compound; symmetry; expt.; theory; remark; result
LiFeB2O5; P-1; -; r2SCAN+U; -; calculated minimum direct energy gap 2.46 eV
Ta4Co5Sb5; I-4; -; r2SCAN; -; calculated minimum direct energy gap 1.44 eV
NbAgCs2Te4; Fddd; -; HSE06; -; calculated minimum direct energy gap 2.08 eV
tri-alpha-PbO2-type Ta2ZnO6; -; band gap = 4.36 eV; HSE06; -; "calculated minimum direct energy gap 4.78 eV; density ρ 8.50 g/cm³; energy relative to the most stable decomposition products -5 meV per atom"
RbErZnSe3; Cmcm; -; HSE06; 4f levels left out; "calculated minimum direct energy gap 3.10 eV; calculated Eg^SOC 2.96 eV"
double perovskite ReBa2LiO6; Fm-3m; -; HSE06; -; calculated minimum direct energy gap 3.30 eV
ZnSiO3 ilmenite; -; density = 5.253 g/cm³ (ilmenite, X-ray density, powder X-ray diffraction); HSE06; -; "calculated minimum direct energy gap 6.15 eV; density ρ 5.24 g/cm³; energy relative to the most stable decomposition products 142 meV per atom"
Li24V8O33; Cm; -; HSE06; -; calculated minimum direct energy gap 4.60 eV
B4AsP3; P-43m; -; HSE06; -; "calculated minimum direct energy gap 1.91 eV; calculated Eg^SOC 1.85 eV"
Ac2MgSiN4; P21/m; -; HSE06; -; calculated minimum direct energy gap 1.87 eV
Ga2CdSe4; R3; "Ga2CdSe4 (I-4): band gap = 2.43 eV; Ga2CdSe4 (thiogallate, I-4): smallest direct gap = 2.32 eV (300 K, allowed transition, optical)"; HSE06; -; "calculated minimum direct energy gap 2.34 eV; calculated Eg^SOC 2.26 eV"
ReCuO4; P21/c; -; r2SCAN+U; -; calculated minimum direct energy gap 1.10 eV
Pb2CaO2Br2; C2/m; -; HSE06; -; calculated minimum direct energy gap 3.42 eV
ZnK2Te2; Ibam; band gap = 3.0 eV (powder, optical); HSE06; -; "calculated minimum direct energy gap 3.00 eV; calculated Eg^SOC 2.66 eV"
Sn4TiO10; P-1; -; r2SCANh; -; "calculated minimum direct energy gap 3.63 eV; calculated Eg^SOC 3.63 eV; density ρ 6.50 g/cm³; energy relative to the most stable decomposition products 21 meV per atom"
CaTa2O7H2; Amm2; -; HSE06; -; calculated minimum direct energy gap 4.55 eV
orthorhombic Ba2SiO4; -; -; HSE06; -; "calculated minimum direct energy gap 6.42 eV; calculated Eg^SOC 6.42 eV"
siliceous ferrierite (SiO2); Immm; SiO2 (P42/mnm): optical gap = 8.75 eV (single crystal, 290 K, optical absorption threshold); HSE06; -; calculated minimum direct energy gap 7.49 eV
W2LiCs2NSe6; P-421m; -; r2SCAN+rVV10; -; calculated minimum direct energy gap 2.04 eV
TeS2; R-3m; -; HSE06+D3; -; "calculated minimum direct energy gap 0.79 eV; calculated Eg^SOC 0.62 eV; density ρ 4.52 g/cm³; energy relative to the most stable decomposition products 140 meV per atom"
NbRbSe2; P63/mmc; -; HSE06; -; "calculated minimum direct energy gap 1.37 eV; calculated Eg^SOC 1.18 eV"
Sr7GeN6; Pbcn; -; HSE06; -; calculated minimum direct energy gap 2.17 eV
ordered WSe0.5S1.5; P63/mmc; -; HSE06; -; "calculated minimum direct energy gap 1.98 eV; calculated Eg^SOC 1.43 eV"
delta-Y2Si2O7; Pnma; -; HSE06; -; calculated minimum direct energy gap 7.02 eV
BeCu2SiTe4; I-4; -; HSEsol; -; "calculated minimum direct energy gap 1.78 eV; density ρ 5.74 g/cm³"
Ti2Sc2N5H; C2; -; HSE06; -; "calculated minimum direct energy gap 2.46 eV; density ρ 4.13 g/cm³; energy relative to the most stable decomposition products 88 meV per atom"
CuAlTeS; Cc; -; HSE06; -; calculated minimum direct energy gap 2.49 eV
Hf2Y3CsO9; R-3m; -; HSE06; -; calculated minimum direct energy gap 4.28 eV
ordered In0.5Al0.5P; Pmn21; In0.5Al0.5P (alloy, F-43m): smallest direct gap = 2.69 eV (film, 5 K); HSE06; -; "calculated minimum direct energy gap 2.09 eV; density ρ 3.69 g/cm³; energy relative to the most stable decomposition products 12 meV per atom"
Ga4Al4GeSiSb4Te2; P222; -; r2SCAN+rVV10; -; calculated minimum direct energy gap 1.06 eV
K2VSbSe2S3; P21/m; -; r2SCAN+rVV10; -; calculated minimum direct energy gap 1.55 eV
Ru4Ba5O15; R-3m; -; HSE06; -; calculated minimum direct energy gap 1.77 eV